When Fe$_2$Co$_3$Ni$_2$ [R3m] is calculated with PBEsol, the average volume per atom is 10.6 Å^3/atom. When Sc$_4$NiCu$_3$ [P4/mmm] is calculated with PET-OMat-S (machine-learned potential), the average volume per atom is 16.8 Å^3/atom. We ran PET-OMat-S (machine-learned potential) on ordered BeZnTe$_{0.5}$S$_{1.5}$ [Cm] and found that its average volume per atom is 19.4 Å^3/atom. When CaPbSn$_2$O$_6$ [P4/mmm] is calculated with PBEsol, the average volume per atom is 13.3 Å^3/atom. We ran r²SCAN on Zr$_2$TiCo$_6$P$_6$ [Fmmm] and found that its average volume per atom is 12.4 Å^3/atom. When ordered In$_{0.2}$Ga$_{0.8}$As$_{0.4}$Sb$_{0.6}$ [R3m] is calculated with r²SCAN, the average volume per atom is 27.5 Å^3/atom. We ran PBEsol on EuCu$_2$Al [C2/m] and found that its average volume per atom is 19.0 Å^3/atom. We ran HSE06+D3 on Sn$_2$PtS$_6$ [C2/m] and found that its average volume per atom is 22.0 Å^3/atom. We ran r²SCAN on SrAg$_4$Zn [P$\bar{6}$m2] and found that its average volume per atom is 21.1 Å^3/atom. We ran r²SCAN on LaAg$_5$Zn$_7$ [C2] and found that its average volume per atom is 17.6 Å^3/atom. We ran PBEsol on Mn3WFe2B4 [Amm2] and found that its average volume per atom is 9.0 Å^3/atom. We ran PBEsol on YCuSe2 [P3m1] and found that its average volume per atom is 22.3 Å^3/atom. When Hf4PdPtNi2Si4 [Pm] is calculated with HISS, the average volume per atom is 17.1 Å^3/atom. We ran MACE-MPA-0 (machine-learned potential) on Ti2Co3Pt3 [R-3m] and found that its average volume per atom is 13.7 Å^3/atom. When TaTcIrAl [F$\bar{4}$3m] is calculated with PBEsol, the average volume per atom is 14.7 Å^3/atom. We ran r²SCAN on Hf$_2$TiNbN$_4$ [R3m] and found that its average volume per atom is 10.9 Å^3/atom. When Mg$_3$MoN$_3$ [Cmcm] is calculated with r²SCAN, the average volume per atom is 11.6 Å^3/atom. We ran r2SCAN+D3(BJ) on 1T-palladium diselenide and found that its average volume per atom is 19.7 Å^3/atom. In experiments on PdSe2 (Pbca), the volume is 21.20 Å³/atom (diffraction). When InPS$_3$ [Immm] is calculated with r²SCAN, the average volume per atom is 24.8 Å^3/atom. When Sr$_2$AlGeAs [P2$_1$/m] is calculated with PBEsol, the average volume per atom is 28.6 Å^3/atom. When SnGeC$_5$Si [I$\bar{4}$] is calculated with PBEsol, the average volume per atom is 10.6 Å^3/atom. We ran PBEsol on BaMnPtO$_6$ [P312] and found that its average volume per atom is 14.1 Å^3/atom. We ran SevenNet-l3i5 (machine-learned potential) on Li$_3$AlGa$_2$S$_6$ [Cm] and found that its average volume per atom is 18.1 Å^3/atom. When NbWS$_3$Se [P1] is calculated with r2SCAN+D3(BJ), the average volume per atom is 19.2 Å^3/atom.